Nb2GeSe (Imm2, No. 44)
functional: DFT (PBE)
volume per atom: 17.8 Å³ per atom

rock-salt SnTe (Fm-3m, No. 225)
functional: DFT (PBE)
volume per atom: 32.6 Å³ per atom
expt.: volume 31.55 Å³/atom (diffraction)

NiPdGeSi (Pmm2, No. 25)
functional: SevenNet-0 (machine-learned potential)
volume per atom: 13.9 Å³ per atom

ZnCd2STe2 (Imm2, No. 44)
functional: r2SCAN meta-GGA
volume per atom: 29.4 Å³ per atom

V4Co2Ni2SiGe3 (Fmm2)
functional: SevenNet-l3i5 (machine-learned potential)
volume per atom: 14.1 Å³ per atom

Al5Co4Ti3 (Pm, No. 6)
functional: SevenNet-0 (machine-learned potential)
volume per atom: 13.5 Å³ per atom

Al5P3As2 (Imm2, No. 44)
functional: DFT (PBEsol)
volume per atom: 21.4 Å³ per atom

Cu4Pt (Immm, No. 71)
functional: SevenNet-l3i5 (machine-learned potential)
volume per atom: 12.6 Å³ per atom

TiZrSi2 (Pmn21, No. 31)
functional: DFT (PBEsol)
volume per atom: 15.9 Å³ per atom

Ag5PS4Cl2 (Amm2, No. 38)
functional: DFT (PBEsol)
volume per atom: 20.5 Å³ per atom
expt.: volume 21.53 Å³/atom (diffraction)

MnP-type PtGe (Pnma, No. 62)
functional: PET-OMat-S (machine-learned potential)
volume per atom: 16.8 Å³ per atom
expt.: volume 16.14 Å³/atom (diffraction)

Al6AsP2Sb3 (Cm, No. 8)
functional: PET-OMat-S (machine-learned potential)
volume per atom: 25.8 Å³ per atom